DFT results

Compound, Symmetry, Method, Quasi-harmonic atomic volume at room temperature (HSE06) [Å³/atom], "Fraction of the positive expansion contribution compensated by NTE modes (mode Grüneisen parameter γi < 0) at room temperature, calculated with HSE06 [%]", experimental value
monoclinic WCa3O6, P21/c, first-order quasi-harmonic phonons in HSE06 (with r2SCAN's k-mesh correction), 13.02, 0.00, volume 12.91 Å³/atom (diffraction)
NdPaO4, Fd-3m, first-order quasi-harmonic phonons in HSE06 (with r2SCAN's k-mesh correction), 13.75, 0.00, -